We ran PBE+U on Na$_{4}$Cr$_{6}$TlO$_{12}$ in P$\bar{1}$ and found that its largest spin moment on one atom is 2.970 μB.
We ran PBE+U on Na$_{2}$GdSi$_{4}$ in Ima2 and found that its largest spin moment on one atom is 7.000 μB.
When ScLaBiFeO$_{6}$ in R3 (uniaxially strained by +1.5% along [0001]) is calculated with PBE+U (remark: not the ground state), the largest spin moment on one atom is 4.343 μB.
When MnSiCl6 in R3 is calculated with DFT-LDA, the largest spin moment on one atom is 4.336 μB.
When Li2Ni3GaO6 in C2 is calculated with PBE+U, the largest spin moment on one atom is 1.750 μB.
When Sr$_{2}$Mn$_{2}$O$_{5}$ in Pbam (under biaxial strain of -1.5% in the (010) plane) is calculated with r²SCAN (remark: not the ground state), the largest spin moment on one atom is 3.627 μB, the energy relative to the unstrained cell is 4.950 meV/atom and the mean in-plane stress, positive in tension is -3.937 GPa. As measured, unstrained Sr2Mn2O5 (Pbam) has an ordered moment of 3.44 μB (for Mn, 20 K, neutron powder diffraction).
When In2VCS in P-6m2 is calculated with HSEsol, the largest spin moment on one atom is 1.112 μB.
When K$_{2}$AgFeF$_{6}$ in Fm$\bar{3}$m (uniaxially strained by +2% along [111]) is calculated with GGA-PBE (remark: not the ground state), the largest spin moment on one atom is 4.094 μB, the energy relative to the unstrained cell is 0.828 meV/atom and the uniaxial stress, positive in tension is 0.261 GPa.
When MgNiGeO$_{4}$ in Imma is calculated with PBE+U, the largest spin moment on one atom is 1.770 μB.
When sarcopside-type Ni$_{3}$P$_{2}$O$_{8}$ (uniaxially strained by +1% along [010]) is calculated with LAK, the largest spin moment on one atom is 1.740 μB.
When NiAlF5 in Immm is calculated with PBEsol+U, the largest spin moment on one atom is 1.884 μB.
We ran r²SCAN on Lu$_{3}$MnO$_{6}$ in Cmc2$_{1}$ and found that its largest spin moment on one atom is 3.620 μB.
We ran GGA-PBEsol on CsCrP$_{2}$Se$_{7}$ in C2 (uniaxially strained by +0.5% along [100]) and found that its largest spin moment on one atom is 3.283 μB.
We ran r²SCAN on Sr2CuFe2O5 in Immm and found that its largest spin moment on one atom is 3.580 μB.
We ran GGA-PBEsol on LiCrTe$_{2}$ in P$\bar{3}$m1 and found that its largest spin moment on one atom is 3.012 μB. Experimentally, it has an ordered moment of 3.09 μB (for Cr, 1.8 K, neutron powder diffraction).
We ran GGA-PBE on calcite-type nickel carbonate (magnetic moments reversed on every other (10$\bar{1}$0) plane) and found that its largest spin moment on one atom is 1.578 μB and its energy relative to the ferromagnetic start is -19.46 meV per Ni atom. Measurements on NiCO3 (R-3c) find an ordered moment of 1.9 μB (for Ni, at 4.5 K, by neutron diffraction, on a powder).